| Formula | Symmetry | Case | Theory | Remark | Maximum zone-center phonon frequency (no LO-TO splitting) [1/cm] | experiment |
|---|---|---|---|---|---|---|
| HfCoNiSi3 | R3m | +1% biaxial strain in the (0001) plane | PET-OMAD-S (machine-learned potential) | without LO-TO splitting | 347 | - |
| ε-InSe | P-6m2 | -2% uniaxial strain along [0001] | rev-vdW-DF2 | without LO-TO splitting | 218 | unstrained InSe (P-6m2): highest zone-centre phonon = 226 cm⁻¹ (Raman scattering) |
| monoclinic tritin tetroxide | P21/c, monoclinic | ε = +2% along [001], all other strain components zero | rVV10 | without LO-TO splitting | 637 | Sn3O4 (monoclinic, P21/c): highest zone-centre phonon = 700 cm⁻¹ (film, 295 K, Raman) |
| rhombohedral CsSbSTe | R3m, rhombohedral | - | PBEsol0+SOC | without LO-TO splitting | 220 | - |
| In7PAs6 | R3m | +2% uniaxial strain along [11-20] | SevenNet-0+D3(BJ) (machine-learned potential) | without LO-TO splitting | 312 | - |
| BaSi2 | P4332 | - | GGA-PBEsol | without LO-TO splitting | 369 | BaSi2 (orthorhombic, Pnma): highest zone-centre phonon = 486 cm⁻¹ (film, Raman microscopy) |
| K2TlTaSe4 | I-42m | on the lattice of Rb2TlTaSe4 | r²SCAN | without LO-TO splitting | 269 | - |
| cubic RhNiCuIn | F-43m, cubic | - | PET-OMat-S (machine-learned potential) | without LO-TO splitting | 213 | - |
| TaRhCoCu | F-43m | - | HSE | without LO-TO splitting | 231 | - |
| rhombohedral TiNb2GaC3 | R3m, rhombohedral | - | MACE-MPA-0 (machine-learned potential) | without LO-TO splitting | 545 | - |
| tetragonal AlGa2Ge | P4/mmm, tetragonal | - | GGA-PBEsol | without LO-TO splitting | 214 | - |
| orthorhombic ordered SrRu2Si1.5Ge0.5 | Amm2, orthorhombic | pressure: 2.5 GPa | GGA-PBEsol | without LO-TO splitting | 414 | - |
| Zr2MoAu | Fm-3m | - | HSE | without LO-TO splitting | 191 | - |
| trigonal GaB2P3 | P3m1, trigonal | - | GGA-PBEsol | without LO-TO splitting | 751 | - |
| B2NP | P-4m2 | - | GGA-PBEsol | without LO-TO splitting | 910 | - |
| orthorhombic GaAl2B2N5 | Imm2, orthorhombic | - | r²SCAN | without LO-TO splitting | 1000 | - |
| rhombohedral ordered In0.8Al0.2P0.8Sb0.2 | R3m, rhombohedral | - | GGA-PBEsol | without LO-TO splitting | 418 | - |
| trigonal NiRu3Cu8 | P-3m1, trigonal | keeping the Co3NiCu8 lattice | GGA-PBEsol | without LO-TO splitting | 327 | - |
| trigonal ZrCo2P2 | P-3m1, trigonal | ε = +3% along [11-20], all other strain components zero | HSE | without LO-TO splitting | 415 | - |
| tetragonal WRh | P4/nmm, tetragonal | - | HSE | without LO-TO splitting | 252 | - |
| tetragonal LaInTe | P4/nmm, tetragonal | - | HSE | without LO-TO splitting | 154 | - |
| monoclinic ordered AuGaSe1.5S0.5 | Pm, monoclinic | keeping the Au2Al2Se3S lattice | rVV10 | without LO-TO splitting | 330 | - |
| W2CoNi | Pmm2 | on the lattice of W2RuNi | GGA-PBEsol | without LO-TO splitting | 222 | - |
| Heusler TaRu2Al | Fm-3m | - | r²SCAN | without LO-TO splitting | 307 | - |
| ordered cubic perovskite lead indium niobate | - | - | r²SCAN | without LO-TO splitting | 840 | - |
| orthorhombic iodine monofluoride | Cmcm, orthorhombic | - | HSE06+D3 | without LO-TO splitting | 501 | - |
| hexagonal copper(I) phosphide | P63/mmc, hexagonal | - | GGA-PBEsol | without LO-TO splitting | 348 | - |
| Ti5Cu3 | P-4m2 | - | PET-OMat-S (machine-learned potential) | without LO-TO splitting | 296 | - |
| orthorhombic Rb2PdS2 | Immm, orthorhombic | - | r²SCAN | without LO-TO splitting | 316 | - |
| rhombohedral W2GaC | R3m, rhombohedral | ε_biax = +2.4% in the (0001) plane, all other strains zero | PET-OMAD-S (machine-learned potential) | without LO-TO splitting | 656 | - |
| rhombohedral ordered GeS0.125Se0.375Te0.5 | R-3m, rhombohedral | - | PET-MAD-S 1.6 (machine-learned potential) | without LO-TO splitting | 176 | - |
| tetragonal La2FeAlO6 | I4/m, tetragonal | - | SevenNet-0 (machine-learned potential) | not the ground state; without LO-TO splitting | 684 | - |